{"formula": "BiK2Na", "sg": "P63/mmc, hexagonal", "case": "neutral sodium vacancy defect (Vac(Na)), 32-atom simulation cell, with respect to the elemental phases", "xc": "mBEEF", "remark": "doubtful: it includes the strain energy of another functional's geometry", "formation energy [eV]": 1.25}
{"formula": "CoCuTi6", "sg": "I4/mmm, tetragonal", "case": "(100) slab, 10.5-Å-thick slab", "xc": "HSE06 hybrid DFT", "remark": "doubtful: it includes the strain energy of another functional's geometry", "surface energy [J/m2]": 1.93}
{"formula": "Bi2CoTi4", "sg": "C2/c, monoclinic", "case": "neutral titanium vacancy defect (Vac(Ti)), simulation box of 28 atoms", "xc": "HSE06 hybrid DFT", "density of states within about 0.4 eV of the Fermi level [states/eV per atom]": 0.551}
{"formula": "SrSeO3", "sg": "Pnma", "case": "(100) surface, 18.7 Å film", "xc": "vdW-DF-cx", "calculated band gap [eV]": 3.90}
{"formula": "F6Na2Th", "sg": "P321, trigonal", "case": "(10-10) slab, 5.2-Å-thick slab", "xc": "r2SCAN meta-GGA", "surface energy [J/m2]": 0.37}
{"formula": "Mn2AlSi", "sg": "P4/mmm", "case": "(110) surface, 6.1 Å film", "xc": "r2SCAN meta-GGA", "work function [eV]": 4.55}
{"formula": "perovskite zinc metagermanate", "sg": "Pnma, orthorhombic", "case": "phosphorus substituting for oxygen (P(O)) (4-fold site), 1 of 24 replaced", "xc": "DFT-LDA", "net spin moment of the cell [μB]": 1, "largest spin moment on one atom [μB]": 0.606}
{"formula": "AlAu5Mg", "sg": "P4/mmm, tetragonal", "case": "neutral magnesium vacancy defect (Vac(Mg)), simulation box of 28 atoms", "xc": "r2SCAN meta-GGA", "mean outward shift of the defect site's first shell of neighbours [Å]": -0.028, "largest shift of a host atom [Å]": 0.032}
{"formula": "alpha′-gallium sesquisulfide", "sg": "Cc, monoclinic", "observed": "volume 21.34 Å³/atom (294 K, diffraction)", "xc": "TPSS", "volume [Å³/atom]": 22.5}
{"formula": "AgCo4MnSe6Te2", "sg": "R3m, rhombohedral", "xc": "DFT (PBEsol)", "net magnetic moment [μB/atom]": 0.28}
{"formula": "CuGaIrPd", "sg": "F-43m, cubic", "case": "(110) slab, 6.3-Å-thick slab", "xc": "DFT (PBEsol)", "surface energy [J/m2]": 1.89}
{"formula": "FeNi2W", "sg": "P4/mmm, tetragonal", "case": "manganese substituting for iron (Mn(Fe)), 12.5% Mn doping", "xc": "r2SCAN meta-GGA", "density of states within about 0.4 eV of the Fermi level [states/eV per atom]": 0.741}
{"formula": "FeCo4Ni", "sg": "P3m1", "case": "(11-20) surface, 7.4 Å film", "xc": "PET-OMat-S (machine-learned potential)", "surface energy [J/m2]": 2.49}
{"formula": "ClLuO4W", "sg": "P-1, triclinic", "case": "neutral lutetium vacancy defect (Vac(Lu)), 42-atom simulation cell, with respect to the elemental phases", "xc": "r2SCAN meta-GGA", "remark": "doubtful: it includes the strain energy of another functional's geometry", "formation energy [eV]": 13.75}
{"formula": "TiPt4S3Se7", "sg": "P3m1", "case": "neutral Se vacancy (site 1 of 7), 45-atom cell", "xc": "r²SCAN+D3(BJ)", "remark": "doubtful: the average over energy may be far from the value at the Fermi level itself, and can even change the other way", "density of states within about 0.4 eV of the Fermi level [states/eV per atom]": 0.247}
{"formula": "ordered Hf0.8Zr0.2S2", "sg": "P-3m1, trigonal", "xc": "r²SCAN+D3(BJ)", "lattice constant a [Å]": 3.638, "lattice constant c [Å]": 29.34}